DFT results

r²SCAN gives B-doped layered hexagonal AlN (16.7% of cation sites, layers held flat) (zero pressure, one Al$_{40}$B$_{8}$N$_{48}$ SQS) (remark: not checked against measurements) a lattice constant a of 3.120 Å and a c of 4.542 Å.
DFT-LDA gives wz-AlN:Ca,Ti with 16.7% Ca and 16.7% Ti as percentages of all cation sites ((0001) film, biaxial strain ε = +3%, one quasi-random cation arrangement in an Al$_{32}$Ca$_{8}$Ti$_{8}$N$_{48}$ cell) (remark: not checked against measurements) a lattice constant a of 3.326 Å and a c of 4.866 Å.
r²SCAN predicts that LaOsSi$_{3}$ [I4mm] has an a of 4.285 Å and a lattice constant c of 9.999 Å.
Experiment gives Nb5Sb4 (I4/m) a = 10.314, c = 3.557 Å (Ti5Te4 type). r²SCAN predicts that Nb5Sb4 [I4/m] has an a of 10.382 Å and a lattice constant c of 3.586 Å.
DFT-LDA predicts that cation-codoped polar orthorhombic Hf$_{0.5}$Zr$_{0.5}$O$_{2}$ containing Sc (3.12% of cation sites) and Ta (3.12% of cation sites) (zero pressure, one Hf$_{15}$Zr$_{15}$ScTaO$_{64}$ SQS) (remark: not checked against measurements) has a lattice constant a of 5.192 Å, a unit-cell parameter b of 4.990 Å and a c of 5.009 Å.
r²SCAN predicts that layered hexagonal AlN (layers constrained to be planar) with 50% of the cations replaced by Sc atoms that fill adjacent basal planes one after another (fully relaxed Al$_{24}$Sc$_{24}$N$_{48}$ supercell) has a lattice constant a of 3.561 Å and a c of 4.245 Å.
r²SCAN+rVV10 predicts that 25 cation% Sc-doped layered hexagonal GaN (buckling suppressed, dopants filling complete columns parallel to c) (fully relaxed Ga$_{36}$Sc$_{12}$N$_{48}$ supercell) has a lattice constant a of 3.416 Å and a c of 4.561 Å.
r²SCAN gives polar orthorhombic (Pca21) ZrO2 with Ce on 6.25% of the cation sites ((001) film at -3% biaxial strain, one quasi-random Zr30Ce2O64 cell) (remark: not checked against measurements) a lattice constant a of 5.146 Å, a unit-cell parameter b of 4.946 Å and a c of 5.232 Å.
r²SCAN predicts that wurtzite-type AlN with Sc substituting 25% of the cations in c-axis-oriented columns (fully relaxed Al$_{36}$Sc$_{12}$N$_{48}$ supercell) has a lattice constant a of 3.223 Å and a c of 5.011 Å.
GGA-PBEsol predicts that a rutile TiO$_{2}$ supercell (8 formula units) containing 1 oxygen vacancy and 2 Y substituting for Ti (lowest arrangement found, (110) film clamped to the lattice of SnO2, space group Imm2, the ideal rutile cell's axes a ≤ b) (remark: not checked against measurements; for one orientation of the dopants) has an a of 4.724 Å, a b lattice parameter of 4.724 Å, a lattice constant c of 3.218 Å, a V$_{cell}$/Z of 35.77 Å³ and a greatest deviation of any interaxial angle from 90° of 5.1 deg.
DFT-LDA predicts that polar orthorhombic (Pca21) ZrO2 with Al on 6.25% of the cation sites, compensating vacancies on 1.56% of the O sites and uncompensated vacancies on 1.56% of the O sites (stress-free, one quasi-random Zr30Al2O62 cell) (remark: not checked against measurements) has a lattice constant a of 5.182 Å, a unit-cell parameter b of 4.993 Å and a c of 5.006 Å.
GGA-PBEsol predicts that ZrO$_{2}$ (polar orthorhombic Pca2₁) doped with In on 6.25% of the cation sublattice and charge-balanced by vacancies on 1.56% of O sites ((001) film, biaxial strain ε = +2%, one quasi-random cation arrangement in a Zr$_{30}$In$_{2}$O$_{63}$ cell) (remark: not checked against measurements) has a lattice constant a of 5.362 Å, a unit-cell parameter b of 5.161 Å and a c of 5.027 Å.
r²SCAN+rVV10 predicts that BaZrO$_{3}$ crystallized in a perovskite lattice (stress-free I4/mcm crystal, a ≤ b ≤ c along the pseudocubic cell edges) (remark: its symmetry isn't settled) has an a of 4.192 Å, a b lattice parameter of 4.192 Å, a lattice constant c of 4.197 Å and a V$_{cell}$/Z of 73.77 Å³.
Measurements on SrPd5 (P6/mmm) find a = 5.41, c = 4.42 Å (quoted from Pearson's handbooks). r²SCAN predicts that SrPd5 [P6/mmm] has an a of 5.411 Å and a lattice constant c of 4.392 Å.
r²SCAN+rVV10 predicts that perovskite BaTiO3 with 1 Y for Ti and 1 F for O in 8 formula units (lowest arrangement found, stress-free, space group P1, pseudocubic axes a ≤ b ≤ c) (remark: not checked against measurements) has an a of 4.050 Å, a b lattice parameter of 4.069 Å, a lattice constant c of 4.076 Å, a V$_{cell}$/Z of 67.18 Å³, a mean metal–anion–metal bridging angle between octahedra of 171.8 deg and a greatest deviation of any interaxial angle from 90° of 0.2 deg.
r²SCAN gives cation-codoped polar orthorhombic HfO$_{2}$ containing In (6.25% of cation sites) and Nb (6.25% of cation sites) (zero pressure, one Hf$_{28}$In$_{2}$Nb$_{2}$O$_{64}$ SQS) (remark: not checked against measurements) a lattice constant a of 5.252 Å, a unit-cell parameter b of 5.025 Å and a c of 5.062 Å.